DFT-r2SCAN gives monoclinic Tb4Ga2O9 [P21/c] a G of 62 GPa and an elastic modulus (E) of 161 GPa.

DD-RSH-CAM with spin-orbit coupling gives rhombohedral BiAlO3 a calculated energy by which the lowest direct gap exceeds the band gap with the DD-RSH-CAM functional of 0.00 eV.

r2SCAN+DMFT at 600 K with no U on the anions, paramagnetic, at long wavelengths gives Ti2Nb4V4O11 [C2/m] (double counting: following, bands: r2scan, kelvin: 600, wavelength: 633) a long-wavelength refractive index from DMFT of 3.75.

r2SCAN+rVV10 gives triclinic K2Mg3Te4 [P1] a bulk modulus K of 19 GPa.

DFT-r2SCAN predicts that monoclinic LiBO2(001) surface has an IP of 6.6 eV.

DFT-r2SCAN gives orthorhombic MgS2 [Pnnm] (remark: with a line 97% as strong at 300 cm⁻¹) a wavenumber of the most intense infrared absorption band of 270 cm⁻¹.

DFT-r2SCAN gives monoclinic RbNbO3 [Cm] a calculated min. direct gap of 3.60 eV.

DFT-r2SCAN gives LaIr2Be2 [I4/mmm] a volume per atom of 16 Å³ per atom.

DFT-r2SCAN gives half-Heusler MgCuSb a net magnetic moment μ of 0.0 μB/atom.

r2SCAN+rVV10 gives trigonal RbSn3Sb3 [P3m1] a phonon mean free path at 50% cumulative lattice thermal conductivity at 300 K (BTE, r2SCAN) of 10.1 nm and a fractional four-phonon contribution to the inverse lifetime of heat-carrying phonons at 300 K from Boltzmann transport theory at the r2SCAN level of 15.8 %.

DFT-r2SCAN gives SrHfS3 [R-3] a net magnetic moment μ of 0.0 μB/atom.

DFT-HSE06 gives Rb2LiAlF6 [Fm-3m] a calculated band-gap energy of 9.9 eV.

r2SCAN+rVV10 predicts that the (100) surface of Cs3(P2O2F10)(PF6) [P-1] has a surface energy of 0.2 J m-2.

r2SCAN+rVV10 gives tetragonal GeTe2(001) surface [I-42d] a surface energy of 0.4 J m-2.

r2SCAN+rVV10 gives rhombohedral CsSr2As [R-3m] a density ρ of 2.89 g/cm3, an E_hull (compound itself excluded from the hull) of 126 meV/atom, an energy of cohesion of 2.67 eV atom⁻¹ and a total DOS at the Fermi energy of 0.50 per eV per atom.

r2SCAN+rVV10 gives Sn4W7S14Cl8 [P3] a calculated Kane parameter E_p for the transition across the lowest direct bandgap of 0.28 eV.

Meep, on r2SCAN predicts that Ir3Ge2Te [P21/c] has a dense-line contrast of the mask of 95.9 % and a mask-induced best-focus difference between two pitches of 5.6 nm.

r2SCAN+rVV10 predicts that trigonal K2HfTe2Br [P-3m1] has a ratio of the second-largest to the largest principal plasma energy of 1, a solar-weighted absorptance of a planar surface of 74 %, a visible light transmission (VLT) at 200 nm film thickness of 5 %, a −ε_1/ε_2 at 555 nm of 0.00, an optical reflectivity at a wavelength of 555 nm of 21 % and a polarised reflectance contrast ΔR at 555 nm of 2 points.

AMSET without the carriers' screening of phonons (r2SCAN's bands fitted to HSE06's, with spin-orbit coupling) gives LiTiPdIn [F-43m] (temperature: 600, bands: hse06, carriers: holes, doping: 19) a thermoelectric power from AMSET for 10¹⁹ holes/cm³ at 600 K of 572 μV/K, a maximum p-type power factor at 600 K from AMSET of 111.5 μW/(cm K²), an AMSET best-axis power factor S²σ at optimal hole doping at 600 K of 111.5 μW/(cm K²), a p-type power factor anisotropy at 600 K (AMSET, best-axis peak over worst-axis value at the same doping) of 1.0 and a maximum p-type thermoelectric figure of merit at 600 K (assumed κ_L) of 2.50.

DFT-r2SCAN predicts that rhombohedral LiB [R-3m] (spin-orbit: if heavy) has a logarithmically averaged phonon energy ħω_log of 28.0 meV, a r2SCAN London penetration depth λ_L in the clean limit, including any SOC correction of 58 nm, a clean-limit coherence length (r2SCAN, with any SOC correction) of 83 nm, a spread of the SC gap Δ(k) over the FS (r2SCAN, incl. any SOC correction) of 200 % and a λ × mean-squared phonon energy from r2SCAN (SOC correction included, if any) of 2415 meV².

r2SCAN+rVV10 gives orthorhombic NdOF [Pnma] a volume per atom of 14 Å³ per atom. In experiments on NdOF (R-3m), the volume is 14.74 Å³/atom (diffraction).

r2SCAN+rVV10 gives monoclinic SbAsO4 [P21/m] a net magnetic moment μ of 0.0 μB/atom.

DFT-r2SCAN predicts that orthorhombic Fe3Se [Pmmn] has an E_f of -0.1 eV atom⁻¹.

derived from displacements and Berry phases for the dielectric response (r2SCAN) gives orthorhombic NaRuO3 [Pnma] an average polar-mode frequency ⟨ω⟩ of 151 cm⁻¹.

Boltzmann equation in r2SCAN+rVV10 gives orthorhombic RbTlMn3Te4 [Pbam] (temperature: 300) an average phonon broadening relative to mode frequency at 300 K from the BTE with the r2SCAN functional of 5.89 % and a coherence fraction κ_C/(κ_P + κ_C) at 300 K from r2SCAN BTE calculations of 37.02 %.

DFT-PBEsol predicts that tetragonal Ni2Ir2Pt(105) surface [I4/mmm] (NM calculation) has a surface energy of 2.4 J m-2.

DFT-r2SCAN predicts that Ag2InAlTe4 [P2221] has a G of 16 GPa and an elastic modulus (E) of 42 GPa.

the Boltzmann equation for a metal (on r2SCAN's electron-phonon coupling, with PBEsol's spin-orbit correction) gives tetragonal TiSiTe [P4/nmm] (spin-orbit: if heavy) a smallest principal value of the phonon-limited resistivity tensor at 300 K of 14.77 uOhm cm, a maximum-to-minimum directional resistivity ratio of 18.10, a τ_Drude (300 K, r2SCAN, SOC-corrected where applicable) of 26.2 fs and a r2SCAN resistivity of a square wire of width 8 nm at 300 K, including any spin-orbit correction of 35.7 uOhm cm.

DFT-HSE06 predicts that monoclinic GeSbTe3 [Pc] has a volume per atom of 38 Å³ per atom.

r2SCAN with the gap of HSE06, with independent particles predicts that 6H-perovskite Ba3CaRu2O9 has an imaginary part of the film's refractive index at 193 nm of 0.46 and a n_film(193 nm) of 2.48.

anisotropic Eliashberg theory in r2SCAN gives orthorhombic Fe4RuSi5 [Pmma] (spin-orbit: if heavy) an anisotropic Eliashberg T_c (r2SCAN, with any spin-orbit correction) of 0.0 K.

strained cells' levels (r2SCAN, without spin-orbit coupling) gives K2TlGaSn4 [Cc] (temperature: 600, bands: hse06, carriers: holes, doping: 19) a valence-band deformation potential of 2.1 eV.